## trigonal Nb-Ru-Al compound NbRu3Al2 (P-3m1)
GGA-PBEsol results
basal-plane ρλ: 14.77 10⁻¹⁶ Ω m²
ρ0λ along c: 17.37 10⁻¹⁶ Ω m²
Voigt-Reuss-Hill Poisson ratio ν_VRH: 0.292
longitudinal wave velocity of the polycrystalline aggregate: 6.633 km/s
transverse sound velocity vt of the polycrystalline aggregate: 3.597 km/s
Debye temperature from elastic constants: 496.1 K

## cubic PbF2, 10 GPa
PET-OMAD-S (machine-learned potential) results
average volume per atom: 15.4 Å³/atom
experiment: PbF2 (Fm-3m) at ambient pressure: volume = 17.46 Å³/atom (diffraction)

## trigonal Zn2SSe (P3m1), +1.6% biaxial (0001) strain at constant perpendicular cell length
HSE06@PBE results
calculated direct gap Eg,dir: 2.546 eV

## WHfN2 (P-6m2)
RPBE results
average volume per atom: 11.3 Å³/atom